At the DFT-HSE06 level, Si-site Sn in chalcopyrite zinc silicon diphosphide (25% Sn) shows a lattice parameter along the a axis of 5.469 angstrom, a lattice parameter c of 10.69 angstrom, a doped-site bond distance d_avg, averaged over the 4 nearest neighbours of 2.474 angstrom and a relative change in mean atomic volume of 4.672 %. At the DFT-r2SCAN level, Ca-site Ba in CaNi₂P₂O₈ (space group #148) (1 in 4) shows a lattice parameter along the a axis of 4.750 angstrom, a lattice parameter c of 21.96 angstrom, a doped-site bond distance d_avg, averaged over the 12 nearest neighbours of 2.905 angstrom and a relative change in mean atomic volume of 3.844 %. At the DFT-r2SCAN level, Zr-site Mo (next to 12 Cr, 3 Ta and 1 Zr) in Zr₃TaCr₈ (space group #8) (1 in 9) shows a lattice parameter along the a axis of 8.598 angstrom, a b of 4.964 angstrom, a lattice parameter c of 8.608 angstrom, a doped-site bond distance d_avg, averaged over the 16 nearest neighbours of 2.906 angstrom and a relative change in mean atomic volume of -1.205 %. When Sb4Te3 (R-3m) is measured, a = 4.275, c = 83.564 Å (293 K, diffraction). According to rVV10, Sb₄Te₃ (space group #166) has a lattice parameter along the a axis of 4.405 angstrom and a lattice parameter c of 84.54 angstrom. According to r²SCAN+D3(BJ), Sc2BiSbTe6 (space group P1) has a lattice parameter along the a axis of 4.233 angstrom, a b of 4.234 angstrom and a lattice parameter c of 20.87 angstrom. According to DFT-r2SCAN, Y₆In₃O₂ (space group #139) has a lattice parameter along the a axis of 4.686 angstrom, a lattice parameter c of 24.66 angstrom, a ρ of 5.580 g/cm^3, a mean NN distance of 2.578 angstrom and a shortest nearest-neighbor distance of 2.337 angstrom. At the DFT-r2SCAN level, Al-site Ta in NiAs-type aluminium arsenide (1 in 18) shows a lattice parameter along the a axis of 3.757 angstrom, a lattice parameter c of 5.949 angstrom, a doped-site bond distance d_avg, averaged over the 6 nearest neighbours of 2.644 angstrom and a relative change in mean atomic volume of 0.572 %. According to DFT-r2SCAN, Co₇NiCu₄ (space group #156) has a lattice parameter along the a axis of 2.478 angstrom and a lattice parameter c of 24.60 angstrom. At the DFT-r2SCAN level, Ti-site Ag (site 1 of 2) in HfZrTi₂Si₈ (space group #6) (1 in 4) shows a lattice parameter along the a axis of 7.271 angstrom, a b of 3.619 angstrom, a lattice parameter c of 7.453 angstrom, a doped-site bond distance d_avg, averaged over the 10 nearest neighbours of 2.807 angstrom and a relative change in mean atomic volume of 3.048 %. At the DFT-HSE06 level, HfTiGe₂O₈ (space group #8) shows a lattice parameter along the a axis of 10.46 angstrom, a b of 3.765 angstrom and a lattice parameter c of 7.510 angstrom. At the DFT-r2SCAN level, Sn-site P (site 1 of 4) in SiSn (space group #156) (1 in 16) shows a lattice parameter along the a axis of 4.234 angstrom, a lattice parameter c of 13.73 angstrom, a doped-site bond distance d_avg, averaged over the 4 nearest neighbours of 2.403 angstrom and a relative change in mean atomic volume of -1.871 %. According to DFT-r2SCAN, Te-site Cl in Sc₂TeSe (space group #194) (1 in 8) has a lattice parameter along the a axis of 3.950 angstrom, a lattice parameter c of 13.25 angstrom, a doped-site bond distance d_avg, averaged over the 6 nearest neighbours of 3.004 angstrom and a relative change in mean atomic volume of -0.839 %. At the DFT-HSE06 level, O-site H (site 2 of 5) in coesite (silicon(IV) oxide) (1 in 16) shows a lattice parameter along the a axis of 7.257 angstrom, a b of 12.42 angstrom, a lattice parameter c of 7.192 angstrom, a doped-site bond distance d_avg, averaged over the 2 nearest neighbours of 1.722 angstrom and a relative change in mean atomic volume of 2.422 %. According to DFT-r2SCAN, La₆IrSn₂ (space group #189) has a lattice parameter along the a axis of 8.522 angstrom, a lattice parameter c of 4.516 angstrom, a ρ of 7.384 g/cm^3, a mean NN distance of 3.217 angstrom and a shortest nearest-neighbor distance of 2.996 angstrom. According to DFT-r2SCAN, Ti-site Bi in Zr₃TiO₈ (space group #215) (1 in 4) has a lattice parameter along the a axis of 5.111 angstrom, a doped-site bond distance d_avg, averaged over the 4 nearest neighbours of 2.098 angstrom and a relative change in mean atomic volume of 1.962 %. In experiments on InCuFe2Se4 (I-42m), a = 5.769, c = 11.495 Å (powder X-ray diffraction). At the DFT-r2SCAN level, InCuFe₂Se₄ (space group #121) shows a lattice parameter along the a axis of 5.682 angstrom and a lattice parameter c of 11.63 angstrom. At the DFT-r2SCAN level, Rb₃K₂CuSb₂ (space group #166) shows a lattice parameter along the a axis of 6.075 angstrom and a lattice parameter c of 28.35 angstrom. At the DFT-HSE06 level, H substituting for O (site 1 of 2) in MgAl2TiO6 (space group R3) (1 in 24) shows a lattice parameter along the a axis of 4.916 angstrom, a lattice parameter c of 13.24 angstrom, a doped-site bond distance d_avg, averaged over the 4 nearest neighbours of 2.076 angstrom and a relative change in mean atomic volume of 0.433 %. At the DFT-r2SCAN level, Cd-site Zn in CdHgS₂ (space group #122) (1 in 8) shows a lattice parameter along the a axis of 5.868 angstrom, a lattice parameter c of 11.75 angstrom, a doped-site bond distance d_avg, averaged over the 4 nearest neighbours of 2.360 angstrom and a relative change in mean atomic volume of -1.657 %. At the DFT-PBEsol level, TaRuCoAl (space group #216) shows a lattice parameter along the a axis of 6.024 angstrom. According to DFT-r2SCAN, Ga-site Ca in wurtzite gallium monoarsenide (1 in 18) has a lattice parameter along the a axis of 4.024 angstrom, a lattice parameter c of 6.654 angstrom, a doped-site bond distance d_avg, averaged over the 4 nearest neighbours of 2.757 angstrom and a relative change in mean atomic volume of 2.599 %. According to DFT-PBEsol, Zr₂CSi (space group #31) has a lattice parameter along the a axis of 3.214 angstrom, a b of 7.164 angstrom, a lattice parameter c of 5.218 angstrom, a ρ of 6.152 g/cm^3, a mean NN distance of 2.337 angstrom and a shortest nearest-neighbor distance of 2.303 angstrom. At the DFT-PBEsol level, Si-site Ga (site 3 of 3) in Sr₂MnPt₃Si₄ (space group #115) (12.5% Ga) shows a lattice parameter along the a axis of 4.224 angstrom, a lattice parameter c of 10.12 angstrom, a doped-site bond distance d_avg, averaged over the 5 nearest neighbours of 2.571 angstrom and a relative change in mean atomic volume of 1.435 %. At the DFT-HSE06 level, W-site As in Ba₃W₂O₉ (space group #167) (1 in 4) shows a lattice parameter along the a axis of 10.12 angstrom, a lattice parameter c of 14.18 angstrom, a doped-site bond distance d_avg, averaged over the 3 nearest neighbours of 1.741 angstrom and a relative change in mean atomic volume of -0.050 %.